According to r²SCAN, Al2GaN3 [Cmc2_1, orthorhombic] has a density ρ of 4.28 g/cm³, an energy above the lowest-energy combination of other phases of 2 meV per atom and a cohesion energy of 5.37 eV per atom. At the Boltzmann equation in r2SCAN, with Mg's mass set to 137 level, Al2MgSiN4 [I-42m, tetragonal] (temperature: 300, mass of: Mg, mass: 137.0) shows a coherence fraction κC/(κP + κC) at 300 K from r2SCAN BTE calculations with one element's mass modified of 0.22 %, a four-phonon contribution to the total scattering rate of heat-carrying phonons at 300 K with one element's mass modified (BTE, r2SCAN) of 2.2 %, a phonon mean free path at 50% cumulative lattice thermal conductivity at 300 K (BTE, r2SCAN, one element's mass changed) of 487.2 nm, a BTE-calculated LTC along the a axis at 300 K using r2SCAN with one element assigned a different mass of 63.67 W/mK, a r2SCAN lattice thermal conductivity κ_lat in the b direction at 300 K from the Boltzmann transport equation with one element's mass altered of 63.67 W/mK and a c-axis lattice thermal conductivity at 300 K from the Boltzmann transport equation in r2SCAN with the atomic mass of one element altered of 56.98 W/mK. According to GGA-PBEsol, In5Mg6Sr3 [Immm, orthorhombic] has a logarithmic average phonon frequency ω_log of 9.7 meV, a London magnetic penetration depth of the defect-free crystal of 71 nm, an intrinsic coherence length ξ0 of 816 nm and a twice the first moment of the Eliashberg function α²F(ω) of 90 meV². At the r²SCAN level, Ni13Ti3 [P-6m2, hexagonal] shows a cell volume per atom of 11.2 Å3/atom. According to r²SCAN, the (311) surface of InRhHo4 [F-43m, cubic] has a surface energy γ of 1.27 J/m². At the linear response in r2SCAN level, ScTiN2 [R-3m] shows an electron-phonon coupling constant λ of 0.451. At the Boltzmann equation in r2SCAN+U level, Fe2NiO4 [P4_122, tetragonal] (temperature: 300) (remark: without scattering by spins) shows a r2SCAN+U direction-averaged lattice thermal conductivity κL at 300 K of 26.78 W/mK, a κ_lat along the lowest-conductivity axis (T = 300 K, BTE, r²SCAN+U) of 26.10 W/mK and a r2SCAN+U Boltzmann-transport phonon thermal conductivity anisotropy factor (highest/lowest direction) at T = 300 K of 1.08. In the lab, Fe2NiO4 (Fd-3m) shows a thermal conductivity of 12.3 W/(m K) (polycrystal, 93.3% dense, 300 K, laser flash diffusivity). At the at 0 K, r2SCAN level, AlCuTeS [I2_12_12_1, orthorhombic] shows a largest linear electro-optic coefficient at constant strain of 0.61 pm/V, a maximum ratio of clamped n³r to the dielectric constant in the field direction of 1.35 pm/V and a n³r^S in the optimum orientation of 12.3 pm/V.